Calculated properties

Ag3BiTe4 [C2/m, no. 12] by DFT (PBEsol) => DOS near EF (about ±0.2 eV) 0.385 states/eV per atom
VZnBi [I4/mmm] by DFT (LDA) (remark: doubtful: the average over energy may be far from the value at the Fermi level itself, and can even change the other way) => DOS near EF (about ±0.2 eV) 0.737 states/eV per atom
HfZrNbSb [I4/mmm] by DFT (PBEsol) => DOS near EF (about ±0.2 eV) 0.620 states/eV per atom, isotropic shear modulus μ (Hill approximation) 68.10 GPa, Hill-averaged Young's modulus 174.5 GPa, stiffness matrix element C11 245.4 GPa, stiffness matrix element C12 74.06 GPa, stiffness matrix element C13 81.49 GPa
D03-ordered triiron aluminide, -1.2% uniaxial strain along [111] by hybrid DFT (HSE06) (remark: doubtful: the cells may be in different spin or electronic states, so their differences needn't come from the stated change) => DOS near EF (about ±0.2 eV) 0.476 states/eV per atom, spin polarisation near the Fermi level -51.57 %, largest local magnetic moment (spin contribution) 3.098 μ_B, strain-induced change in total energy -1.405 meV/atom, axial stress under uniaxial loading (tensile positive) -1.224 GPa [observed: unstrained Fe3Al (Fm-3m): ordered moment 1.5 μB (for Fe)]
Ni4Cu3 [I4/mmm, no. 139], +0.75% biaxial strain in the (001) plane by DFT (PBEsol) => DOS near EF (about ±0.2 eV) 1.215 states/eV per atom, spin polarisation near the Fermi level -65.04 %, largest local magnetic moment (spin contribution) 0.461 μ_B, strain-induced change in total energy 0.808 meV/atom, half-trace of the in-plane stress tensor (compression negative) 1.513 GPa
Ca2Pd6B [Fm-3m, no. 225] by DFT (PBEsol) => DOS near EF (about ±0.2 eV) 0.202 states/eV per atom, isotropic shear modulus μ (Hill approximation) 53.06 GPa, Hill-averaged Young's modulus 140.5 GPa, stiffness matrix element C11 191.2 GPa, stiffness matrix element C12 104.3 GPa, stiffness matrix element C44 60.64 GPa
AgLaPt2Al2 [P-3m1], on the lattice of MgLaPt2Al2 by hybrid DFT (HSE06) => DOS near EF (about ±0.2 eV) 0.541 states/eV per atom
PdPt2Sb2 [R-3m], -1% uniaxial strain along [11-20] by DFT (r2SCAN) => DOS near EF (about ±0.2 eV) 0.356 states/eV per atom, strain-induced change in total energy 0.387 meV/atom, axial stress under uniaxial loading (tensile positive) -0.659 GPa
WTa2Se6 [P-6m2, no. 187] by TM => DOS near EF (about ±0.2 eV) 0.556 states/eV per atom
Pd4AuCuSn2 [Pmmm], -3% biaxial strain in the (001) plane by DFT (PBEsol) => DOS near EF (about ±0.2 eV) 0.523 states/eV per atom, strain-induced change in total energy 17.03 meV/atom, half-trace of the in-plane stress tensor (compression negative) -6.299 GPa
LaCo2Ga [P63/mmc, no. 194], on the lattice of LaPd2Ga by DFT (PBEsol) (remark: doubtful) => DOS near EF (about ±0.2 eV) 1.062 states/eV per atom
Ir2NiAg3 [C2/m] by vdW-DF3-opt1 => DOS near EF (about ±0.2 eV) 1.234 states/eV per atom
PdIn2F5 [P4/mmm, no. 123] by MVS => DOS near EF (about ±0.2 eV) 0.155 states/eV per atom
1T-HfTe2 [P-3m1], +1.6% uniaxial strain along [11-20], other dimensions held by r²SCAN+D3(BJ) => DOS near EF (about ±0.2 eV) 0.138 states/eV per atom, strain-induced change in total energy 1.826 meV/atom, axial stress under uniaxial loading (tensile positive) 1.247 GPa
CrMoIr2 [P2/m] by DFT (r2SCAN) => DOS near EF (about ±0.2 eV) 0.768 states/eV per atom
Ta6PtAl [Pm-3] by hybrid DFT (HSE06) => DOS near EF (about ±0.2 eV) 0.684 states/eV per atom
TiSnTaS6 [R3, no. 146], +0.8% biaxial strain in the (0001) plane by r²SCAN+D3(BJ) => DOS near EF (about ±0.2 eV) 0.201 states/eV per atom, strain-induced change in total energy 1.326 meV/atom, half-trace of the in-plane stress tensor (compression negative) 1.260 GPa
Co2Ni2AgAl5 [P2/m, no. 10], on the lattice of Co2Ni2CuAl5 by DFT (PBEsol) => DOS near EF (about ±0.2 eV) 0.474 states/eV per atom, largest local magnetic moment (spin contribution) 0.262 μ_B
MoPd [R-3m, no. 166] by OFR2 => DOS near EF (about ±0.2 eV) 1.033 states/eV per atom, average electron speed at the Fermi level 5.414 10⁵ m/s, relative energy E_rel (reference: Pmma structure) 125.9 meV/atom
HfTaSe4 [P-3m1, no. 164], +1% biaxial strain in the (0001) plane by DFT (LDA) => DOS near EF (about ±0.2 eV) 0.433 states/eV per atom
Ir4Ni5 [I4/mmm, no. 139] by DFT (r2SCAN) => DOS near EF (about ±0.2 eV) 1.250 states/eV per atom, spin polarisation near the Fermi level -28.76 %, largest local magnetic moment (spin contribution) 0.924 μ_B
Cd2AlO4 [I4/mmm, no. 139] by r²SCAN+D4 => DOS near EF (about ±0.2 eV) 0.903 states/eV per atom
TiAl7 [Fm-3m, no. 225], +2% biaxial strain in the (001) plane, other dimensions held by OFR2 => DOS near EF (about ±0.2 eV) 0.654 states/eV per atom, strain-induced change in total energy 7.960 meV/atom, half-trace of the in-plane stress tensor (compression negative) 4.199 GPa
Cu8SnGe [P422, no. 89], -0.5% uniaxial strain along [110] by PBEsol+SOC => DOS near EF (about ±0.2 eV) 0.280 states/eV per atom, strain-induced change in total energy 0.122 meV/atom, axial stress under uniaxial loading (tensile positive) -0.605 GPa
Sn3Ge3Si2 [R3m, no. 160] by vdW-DF => DOS near EF (about ±0.2 eV) 0.106 states/eV per atom
Cs2KTiF6 [Fm-3m, no. 225] by DFT (r2SCAN) => DOS near EF (about ±0.2 eV) 0.827 states/eV per atom, spin polarisation near the Fermi level 100 %, largest local magnetic moment (spin contribution) 0.904 μ_B
Ba2Cu2AsSbF2 [P4mm], +2.4% biaxial strain in the (001) plane, other dimensions held by hybrid DFT (HSE06) => DOS near EF (about ±0.2 eV) 0.257 states/eV per atom
Sc3Pd4Zn2 [C2/m, no. 12] by hybrid DFT (HSE06) => DOS near EF (about ±0.2 eV) 0.374 states/eV per atom
CoNi2Ge [P4/mmm, no. 123], on the lattice of CoNi2Sn by vdW-DF-C09 => DOS near EF (about ±0.2 eV) 1.097 states/eV per atom, average electron speed at the Fermi level 1.376 10⁵ m/s, spin polarisation near the Fermi level -68.77 %, largest local magnetic moment (spin contribution) 0.797 μ_B
Ta2W3Mo2 [R-3m, no. 166] by WC => DOS near EF (about ±0.2 eV) 0.422 states/eV per atom
Hf2VS2Se4 [Cm, no. 8], +2% biaxial strain in the (001) plane, other dimensions held by r²SCAN+D3(BJ) => DOS near EF (about ±0.2 eV) 0.296 states/eV per atom, spin polarisation near the Fermi level 75.23 %, largest local magnetic moment (spin contribution) 1.372 μ_B, strain-induced change in total energy 6.484 meV/atom, half-trace of the in-plane stress tensor (compression negative) 2.454 GPa
Hf5MoCo4 [P4/mmm, no. 123], +3% shear strain between [100] and [001] by DFT (PBEsol) => DOS near EF (about ±0.2 eV) 0.914 states/eV per atom, spin polarisation near the Fermi level 1.43 %, largest local magnetic moment (spin contribution) 0.632 μ_B, strain-induced change in total energy 2.375 meV/atom, shear stress σs 1.653 GPa